Formula & Symmetry & Case & Method & Electron-phonon resistivity at 300 K [uOhm cm] & lab value \\
\hline
rock-salt TaC & Fm-3m & +0.5% biaxial strain in the (001) plane & r²SCAN & 21.1 & unstrained TaC (Fm-3m): resistivity 25 μΩ cm (295 K, handbook value) \\
rock-salt HfN & Fm-3m & - & r²SCAN & 15.9 & resistivity 33 μΩ cm (rock-salt, bulk, approximate) \\
body-centered cubic tantalum & - & +0.5% (001) biaxial strain & r²SCAN & 14.6 & unstrained Ta (bcc, Im-3m): resistivity 12.4 μΩ cm (291 K) \\
PtAg & I4$_{1}$/amd, No. 141 & - & GGA-PBEsol & 12.0 & - \\
Hf2TiZrN4 & I-4m2 & - & GGA-PBEsol & 18.4 & - \\
B2 IrAl & Pm-3m & at 6 GPa & r²SCAN & 3.0 & - \\
φ-AgIn$_{2}$ & I4/mcm, No. 140 & under 1 GPa & GGA-PBEsol & 9.6 & - \\
B2 TiRu & Pm$\bar{3}$m, No. 221 & - & r²SCAN & 5.3 & - \\